First-principles data

Formula, Space group, Case, measured, Functional, Remark, Result
Ga2AlAs3, P1, -, -, GGA-PBE, -, lattice parameter a 4.072 Å; length of lattice vector b 7.053 Å; c 10.76 Å
PdNiAuAg, Cm, "Cu_Pd, 25% Cu", -, GGA-PBE, -, lattice parameter a 9.373 Å; length of lattice vector b 2.816 Å; c 4.750 Å; average distance from the dopant site to its 12 nearest neighbors 2.758 Å; relative variation of the volume per atom -1.483 %
WMo2S3Se3, Cm, -, -, PBE+D3(BJ), -, lattice parameter a 12.48 Å; length of lattice vector b 3.218 Å; c 9.661 Å
Si-I, -, "Ge_Si, 1 in 32", -, GGA-PBEsol, -, lattice parameter a 5.442 Å; average distance from the dopant site to its 4 nearest neighbors 2.391 Å; relative variation of the volume per atom 0.342 %
NiCu, C2/m, -, -, GGA-PBEsol, -, lattice parameter a 8.200 Å; length of lattice vector b 2.476 Å; c 4.310 Å; mass per unit volume 9.421 g/cc; mean nearest-neighbour distance 2.440 Å; cell angle beta (conventional cell) 99.97 degrees
In4AlN2Sb3, Cm, "Ge_Sb (next to 4 In), 1 in 9", -, GGA-PBE, -, lattice parameter a 7.084 Å; length of lattice vector b 4.089 Å; c 17.94 Å; average distance from the dopant site to its 4 nearest neighbors 2.660 Å; relative variation of the volume per atom -1.891 %
ZrTiSi2, -, "(100) slab, about 8 Å thick (on the ordered crystal's own axes)", -, GGA-PBE, -, lattice parameter a 5.184 Å; length of lattice vector b 6.771 Å; mean nearest-neighbour distance 2.506 Å; separation of the outermost nuclei along the surface normal 5.753 Å
CuHgSBr, Pmma, "Se_Br (site 1 of 2), 25% Se", -, GGA-PBE, -, lattice parameter a 9.894 Å; length of lattice vector b 4.032 Å; c 10.03 Å; average distance from the dopant site to its 2 nearest neighbors 2.467 Å; relative variation of the volume per atom -0.478 %
HfZrO4, P-4m2, -, -, GGA-PBE, -, lattice parameter a 3.608 Å; c 5.267 Å
Nb6AlSn, Pm-3, -, -, r²SCAN, -, lattice parameter a 5.241 Å; mass per unit volume 8.112 g/cc; mean nearest-neighbour distance 2.629 Å; average distance from Sn to its 12 nearest neighbors 2.950 Å
Na4Cl3Br, Immm, under -0.75% of biaxial strain in the (100) plane, -, GGA-PBE, -, lattice parameter a 5.738 Å; length of lattice vector b 5.802 Å; c 11.45 Å
Ge7Si5, R3, "N_Ge (next to 3 Ge and 1 Si), 7.14% N", -, r²SCAN, -, lattice parameter a 6.694 Å; c 19.03 Å; average distance from the dopant site to its 4 nearest neighbors 2.081 Å; relative variation of the volume per atom -4.776 %
PrHg2Cd, Fm-3m, -, -, GGA-PBEsol, not the ground state, lattice parameter a 7.202 Å
InGaSe2, P4/mmm, -, -, GGA-PBE, -, lattice parameter a 4.070 Å; c 5.725 Å; mass per unit volume 5.998 g/cc; mean nearest-neighbour distance 2.862 Å; minimum atomic pair distance r_min 2.862 Å
GeBi2Se2Te2, R3m, -, -, rev-vdW-DF2, -, lattice parameter a 4.230 Å; c 40.18 Å; mass per unit volume 7.231 g/cc; mean nearest-neighbour distance 2.937 Å; average spacing between adjacent layers 13.39 Å
Ta2W3CN4, P-6m2, -, -, r²SCAN, -, lattice parameter a 2.919 Å; c 14.38 Å
SnGe3SSe3, R3m, -, -, r²SCAN, -, lattice parameter a 3.936 Å; c 43.16 Å
4H-ZnS, P63mc, "Al substituting for Zn (site 2 of 2), under +1.6% of biaxial strain in the (0001) plane, 1 in 16", -, GGA-PBEsol, -, lattice parameter a 3.847 Å; c 12.31 Å; average distance from the dopant site to its 4 nearest neighbors 2.302 Å; relative variation of the volume per atom 0.199 %
C15 TaCo2, -, -, a = 6.72 Å (MgCu2 type (C15)), GGA-PBE, -, lattice parameter a 6.721 Å
Pb4SSe3, P4/mmm, -, -, GGA-PBEsol, -, lattice parameter a 4.278 Å; c 12.09 Å
Sc6CdIn, P-6m2, "Zr substituting for Sc (site 2 of 2), 1 in 18", -, GGA-PBEsol, -, lattice parameter a 6.326 Å; c 5.117 Å; average distance from the dopant site to its 12 nearest neighbors 3.135 Å; relative variation of the volume per atom -0.260 %
CuPt-ordered In2AsSb, R3m, "Ge substituting for Sb, 1 in 7", -, GGA-PBEsol, -, lattice parameter a 4.418 Å; c 21.91 Å; average distance from the dopant site to its 4 nearest neighbors 2.603 Å; relative variation of the volume per atom -1.602 %
Ni6In2BiSb, Pmm2, "Mn substituting for Ni (next to 1 Bi, 2 In, 6 Ni and 2 Sb), 16.7% Mn", -, GGA-PBEsol, -, lattice parameter a 4.192 Å; length of lattice vector b 5.141 Å; c 7.415 Å; average distance from the dopant site to its 11 nearest neighbors 2.621 Å; relative variation of the volume per atom 2.586 %
CoPt2Ni, P2/m, -, -, GGA-PBEsol, -, lattice parameter a 5.345 Å; length of lattice vector b 2.672 Å; c 7.707 Å
Cu, -, "(110) slab, about 10 Å thick", -, GGA-PBEsol, -, lattice parameter a 2.517 Å; length of lattice vector b 3.559 Å; mean nearest-neighbour distance 2.474 Å; separation of the outermost nuclei along the surface normal 8.697 Å
Ge3SSeTe, Cm, -, -, GGA-PBE, doubtful, lattice parameter a 7.455 Å
CsCl-type RuSi, Pm-3m, -, "a = 2.909 Å (CsCl type), density 8.5 g/cm³ (β, B2)", GGA-PBEsol, -, lattice parameter a 2.915 Å; mass per unit volume 8.663 g/cc; mean nearest-neighbour distance 2.524 Å; minimum atomic pair distance r_min 2.524 Å
RuB2, Pmmn, -, "a = 2.865 Å (neutron powder diffraction, on the paper's own axes)", r²SCAN, -, lattice parameter a 2.871 Å; length of lattice vector b 4.646 Å; c 4.039 Å
Ge5SiN8, R-3m, -, -, GGA-PBEsol, -, lattice parameter a 5.765 Å; c 14.10 Å; mass per unit volume 6.180 g/cc; mean nearest-neighbour distance 1.907 Å; average distance from Ge to its 4 nearest neighbors 1.944 Å
MgSnAs2, R3m, -, -, GGA-PBEsol, -, lattice parameter a 4.290 Å; c 20.77 Å
Zr2Si, I4/mcm, "Ga_Si, 1 in 8", -, GGA-PBEsol, -, lattice parameter a 6.565 Å; c 5.285 Å; average distance from the dopant site to its 10 nearest neighbors 2.791 Å; relative variation of the volume per atom 0.570 %
LaPd2In, P63/mmc, "Pb_In, 1 in 8", -, GGA-PBEsol, -, lattice parameter a 4.639 Å; c 9.190 Å; average distance from the dopant site to its 6 nearest neighbors 2.826 Å; relative variation of the volume per atom 0.354 %